Calculated properties

Hf12Ga3SiC8 (space group #157), close dopant pair
functional: r²SCAN
lattice parameter a: 5.779 Å
length of lattice vector c: 24.71 Å
d_min(Si–Si): 3.337 Å

D019 Fe3Ge (space group #194)
functional: r²SCAN
net spin moment: 1.80 μ_B/atom
observed: saturation moment per atom 1.637 μB (hexagonal DO19, 5 K, VSM magnetometry)

Ti6RhCu (space group #139), (100) face, film 8.5 angstroms in thickness
functional: PBEsol
surface formation energy: 2.06 J m-2

Cs2TcBr4I2 (space group #139)
functional: r²SCAN
lattice parameter a: 7.945 Å
length of lattice vector c: 10.51 Å
mass per unit volume: 4.691 g cm⁻³
avg. NN distance rNN: 2.862 Å
shortest nearest-neighbor distance: 2.522 Å